Computed values

1. brownmillerite-type Ca$_2$Al$_2$O$_5$, at 8 GPa: HSE06 atomic volume 10.8 Å3/atom
2. hexagonal Pt$_2$Si$_3$ [P6$_3$/mmc, #194]: AM05 density of states within about 0.2 eV of the Fermi energy 0.281 states/eV per atom
3. Mg2ZnSb2 [P3m1]: r²SCAN atomic volume 24.6 Å3/atom
4. monoclinic SnSeO$_5$ [C2/c, #15]: r²SCAN conduction-band effective mass 0.45 m0
5. Cs2N3Cl [P4/mbm]: rSCAN (remark: doubtful) m$_h$* (harmonic average over directions) 2.775 m0
6. tetragonal TaPd$_7$ [I4/mmm, #139]: optB86b-vdW density of states within about 0.2 eV of the Fermi energy 0.456 states/eV per atom
7. trigonal FrLi$_3$S$_2$ [P$\bar{3}$m1, #164]: vdW-DF2 C$_{13}$ 7.37 GPa, C$_{33}$ 10.08 GPa, C$_{44}$ 6.93 GPa, Poisson's ratio (Hill) 0.292, longitudinal sound velocity v$_l$ (polycrystalline) 2.485 km s⁻¹, S-wave velocity of the polycrystalline material 1.347 km s⁻¹
8. TaMo3Se6Te2 [Cm]: HSE06+D3(BJ) (remark: doubtful: it includes the strain energy of another functional's geometry) formation energy -0.64 eV/atom
9. A15 V3Ir [Pm-3n], +2.4% biaxial strain in the (110) plane: r²SCAN atomic volume 13.9 Å3/atom [lab value: unstrained V3Ir (Pm-3n): volume 13.70 Å³/atom (diffraction)]
10. orthorhombic HfZr$_2$PtAu$_2$Al$_3$ [Amm2, #38]: r²SCAN atomic volume 18.1 Å3/atom
11. tetragonal Ru$_2$NiAl$_3$ [P4/mmm, #123], +0.8% uniaxial strain along [001]: r²SCAN density of states within about 0.2 eV of the Fermi energy 0.519 states/eV per atom, strain energy E$_s$ 0.526 meV per atom, σ (uniaxial, tension positive) 2.068 GPa
12. cubic MgPt$_2$ [Fd$\bar{3}$m, #227]: HSE12s density of states within about 0.2 eV of the Fermi energy 0.408 states/eV per atom
13. orthorhombic Sr$_2$TiSnO$_6$ [Pmm2, #25]: B3LYP+SOC calculated direct gap E$_g$,dir 4.792 eV
14. Nb2Cr3Ru [R-3m]: MACE-MPA-0 (machine-learned potential) shear modulus (VRH average) 66.58 GPa, Hill-averaged Young's modulus 179.9 GPa, C$_{11}$ 270.8 GPa, C$_{12}$ 150.3 GPa, C$_{13}$ 160.9 GPa, C$_{33}$ 345.6 GPa
15. IrCoRhAl4 [Amm2], +2% biaxial strain in the (001) plane: r²SCAN+rVV10 atomic volume 14.4 Å3/atom
16. triclinic C$_9$H$_8$ClNO$_3$ [P$\bar{1}$, #2]: HSE06+D3 (remark: doubtful) m$_h$* (harmonic average over directions) 6.313 m0
17. rhombohedral Pb$_4$MgSe$_3$Te$_2$ [R$\bar{3}$m, #166]: PBE0 calculated electronic band gap 1.37 eV
18. monoclinic Lu$_3$ScGe$_4$ [Cm, #8], +2% biaxial strain in the (010) plane: r²SCAN a-axis length 8.403 Å, lattice parameter b 7.604 Å, c-axis lattice parameter 5.684 Å, D$_{calc}$ 8.466 g/cm3, mean NN distance 2.768 Å, minimum first-shell distance around Ge 2.654 Å
19. monoclinic CrAsS$_4$ [C2/m, #12], started as C2/m (form 2): r²SCAN+rVV10 D$_{calc}$ 3.709 g/cm3, mean NN distance 2.371 Å, a-axis length 12.69 Å, lattice parameter b 3.394 Å, c-axis lattice parameter 5.969 Å, conventional unit-cell parameter β 117.2 degrees
20. monoclinic FeCo$_4$Ga [C2/m, #12]: r²SCAN (remark: doubtful: it includes the strain energy of another functional's geometry) formation energy -0.12 eV/atom
21. orthorhombic BaWO$_4$ [Cmcm, #63]: HSE06 calculated electronic band gap 3.40 eV
22. C14H8Se2 [P21/c], at 6 GPa: DD-r²SCANH calculated electronic band gap 3.46 eV
23. C2H3AgClN [P21/m]: rev-vdW-DF2 conduction-band effective mass 1.75 m0
24. rhombohedral KNbO$_3$ [R3m, #160]: r²SCAN+D3(BJ)-ATM atomic volume 12.9 Å3/atom [lab value: KNbO3 (P4mm): volume 12.98 Å³/atom (diffraction)]
25. cubic WRe$_4$Al [F$\bar{4}$3m, #216]: PBEsol D$_{calc}$ 16.95 g/cm3, mean NN distance 2.683 Å, a-axis length 7.208 Å, mean bond length between the Re site and its 6 nearest neighbours 2.548 Å
26. monoclinic CaZn$_3$O$_4$ [Cm, #8], P1 order with 46% unlike pairs: PBEsol atomic volume 13.0 Å3/atom
27. C8H8O2Te2 [P-1], at 6 GPa: LDA density of states within about 0.4 eV of the Fermi energy 0.084 states/eV per atom
28. tetragonal URhGa$_5$ [P4/mmm, #123], +2.4% uniaxial strain along [100], other dimensions held: r²SCAN+SOC density of states within about 0.2 eV of the Fermi energy 0.691 states/eV per atom
29. rhombohedral MoAu$_3$ [R$\bar{3}$m, #166]: HSEsol atomic volume 16.4 Å3/atom
30. orthorhombic BaCaMg$_4$P$_4$ [Cmme, #67]: HSE06 formation energy -0.93 eV/atom
31. orthorhombic TiRh$_2$B$_4$ [Immm, #71]: BLYP (remark: doubtful) density of states within about 0.2 eV of the Fermi energy 0.341 states/eV per atom
32. orthorhombic Zr$_6$AlCrO$_2$ [Amm2, #38], at 2 GPa: PBEsol+DMFT long-time d-shell moment in the paramagnet (maximum over sites) 0.679 μ_B, largest instantaneous d-shell magnetic moment 2.224 μ_B, QP mass enhancement 1.157